DFT results

HSE run on PuAl2 (No. 227) (remark: not the ground state; doubtful: the average over energy may be far from the value at the Fermi level itself, and can even change the other way) finished: density of states within about 0.2 eV of the Fermi energy = 0.626 states/eV per atom
GGA-PBEsol run on Al2GaPAs2 (No. 44), +2.25% shear strain between [100] and [001] finished: min. optical phonon freq. at Γ (imag. as negative) = 90.37 cm-1, relative permittivity εr (electronic contribution, averaged over directions) = 10.12, long-wavelength index of refraction (isotropic average) = 3.181
MGGAC run on AuBiO2 (No. 12) finished: CBM effective mass = 0.30 m_e
r²SCAN run on Pd2MnGa (No. 225), at 10 GPa finished: density of states within about 0.2 eV of the Fermi energy = 0.417 states/eV per atom, average band velocity magnitude at EF = 7.750 10⁵ m/s, spin polarization near EF = -19.35 %, largest local spin magnetic moment μ_spin = 4.031 μ_B
HSE run on Cs4Au2AsP (No. 38), -2.4% uniaxial strain along [100], other dimensions held finished: calculated E_gap = 1.40 eV
GGA-PBEsol run on Ti2NbCu12 (I4/m), at 15 GPa finished: density of states within about 0.4 eV of the Fermi energy = 0.528 states/eV per atom
GGA-PBEsol run on CsInTlBi (R3m), on the lattice of CsLiTlBi (remark: doubtful: the gap is so narrow that the bands may be inverted) finished: direction-averaged hole mass mh (harmonic mean) = 0.107 m_e
PET-OMat-S (machine-learned potential) run on Zr2AuGa3 (No. 166) finished: bulk modulus B0 = 118 GPa
PBEsol+SOC run on VPtSe4 (C2/m) finished: density of states within about 0.2 eV of the Fermi energy = 0.431 states/eV per atom, largest local spin magnetic moment μ_spin = 1.325 μ_B, highest atom-resolved orbital moment mL in absolute value = 0.035 μ_B
GGA-PBEsol run on MgBe3Te4 (No. 215) finished: average volume per atom = 24.8 Å3/atom
r²SCAN run on Ir2NiSn (No. 123) finished: density of states within about 0.2 eV of the Fermi energy = 0.788 states/eV per atom, average band velocity magnitude at EF = 3.457 10⁵ m/s, Voigt–Reuss–Hill shear modulus = 107.5 GPa, Young's modulus (Voigt–Reuss–Hill average) = 281.9 GPa, second-order elastic constant C11 = 377.4 GPa, second-order elastic constant C12 = 159.5 GPa
vdW-DF2 run on IrTeBr (No. 156) finished: bulk modulus B0 = 30 GPa
SCAN0 run on La5AgSe8 (No. 82) finished: average volume per atom = 26.4 Å3/atom
GGA-PBEsol run on In4BP3As2 (No. 44) finished: average volume per atom = 23.0 Å3/atom
PET-MAD-S 1.6 (machine-learned potential) run on Al5GaN5As (No. 1) finished: average volume per atom = 12.2 Å3/atom
GGA-PBEsol run on CaAgZnSi2 (No. 119) finished: density of states within about 0.2 eV of the Fermi energy = 0.203 states/eV per atom, Voigt–Reuss–Hill shear modulus = 49.25 GPa, Young's modulus (Voigt–Reuss–Hill average) = 123.7 GPa, second-order elastic constant C11 = 147.9 GPa, second-order elastic constant C12 = 37.01 GPa, second-order elastic constant C13 = 55.96 GPa
r²SCAN run on CrVNbN3 (No. 107) (remark: doubtful) finished: ΔHf = -1.03 eV/atom
AM05 run on BaSrZr2O6 (No. 44) finished: CBM effective mass = 0.64 m_e
HSE run on AgNa4Cl5 (No. 71), on the lattice of KNa4Cl5 finished: average distance from each atom to its closest neighbor = 2.874 Å, average nearest-neighbor distance at the 6-coordinate Ag site = 2.882 Å
vdW-DF-cx run on Hf5MoRu4 (No. 123) finished: average volume per atom = 16.9 Å3/atom
vdW-DF2 run on FeIn2S4 (No. 82) (remark: doubtful: it includes the strain energy of another functional's geometry) finished: ΔHf = -0.57 eV/atom
r²SCAN run on Ti3Ga (I4/mmm) finished: ΔHf = -0.35 eV/atom
Stillinger-Weber (force field) run on HgZnSSe (R3m), -3% biaxial strain in the (0001) plane finished: min. optical phonon freq. at Γ (imag. as negative) = 74.17 cm-1
v2-sregTM run on Nb5Pb (No. 65) finished: density of states within about 0.2 eV of the Fermi energy = 0.843 states/eV per atom
LDA run on B4SbAs3 (P-43m) finished: ν_VRH = 0.162, Vickers hardness predicted by an empirical model = 17.97 GPa, polycrystalline longitudinal sound velocity = 7.213 km s⁻¹, polycrystalline transverse sound velocity = 4.580 km s⁻¹, Debye characteristic temperature from elastic data = 618.4 K
LDA run on CuAl3As2Se2 (P-4m2) finished: CBM effective mass = 0.13 m_e
vdW-DF2 run on body-centered cubic Sn, at 1.5 GPa finished: average volume per atom = 32.1 Å3/atom; vs experiment: Sn (I41/amd) at ambient pressure: volume = 27.05 Å³/atom (diffraction)
rev-vdW-DF2 run on Nb2GeSe2 (No. 166) finished: average volume per atom = 20.6 Å3/atom
r²SCAN run on Be3CdCu3S7 (No. 160) finished: calculated E_gap = 0.00 eV
GGA-PBEsol run on Mn3FeV2Al2 (No. 69) (remark: doubtful; without LO-TO splitting) finished: highest Γ-point phonon frequency = 434 cm-1
HSE run on MnPt3Ni4 (No. 123), -0.5% biaxial strain in the (001) plane (remark: not the ground state) finished: density of states within about 0.2 eV of the Fermi energy = 0.363 states/eV per atom, spin polarization near EF = -40.02 %, largest local spin magnetic moment μ_spin = 3.925 μ_B
GGA-PBEsol run on TaTi2C (No. 65) finished: density of states within about 0.2 eV of the Fermi energy = 0.761 states/eV per atom, average band velocity magnitude at EF = 2.584 10⁵ m/s, Voigt–Reuss–Hill shear modulus = 62.43 GPa, Young's modulus (Voigt–Reuss–Hill average) = 165.4 GPa, ν_VRH = 0.325, polycrystalline longitudinal sound velocity = 5.309 km s⁻¹